{"compound": "Heusler NiRh₂Sn", "system": "Cu_Ni, sublattice concentration 1/8", "method": "r2SCAN", "remark": "doubtful: the cells may be in different spin or electronic states, so their differences needn't come from the stated change", "mean density of states in a window of roughly ±0.4 eV centred on EF [states/eV per atom]": 0.693, "spin polarisation near the Fermi level [%]": -58.61, "total magnetic moment per cell [μ_B]": 9.529}
{"compound": "NiTa2S6", "system": "sheet", "method": "LDA", "electron work function [eV]": 5.82}
{"compound": "Ta4ZnGaC2", "space_group": "P-6m2", "system": "(11-20) surface, 7.7 Å film", "method": "r2SCAN", "average nearest-neighbor distance [Å]": 2.248, "height difference between the highest and lowest nuclei in the film [Å]": 6.175, "separation of the closest pair of atoms [Å]": 2.060}
{"compound": "CuEuGa₃", "space_group": "I4mm", "method": "r2SCAN", "remark": "not the ground state", "cell volume per atom [A^3/atom]": 18.7, "experimental value": "volume = 19.39 Å³/atom (293 K, diffraction)"}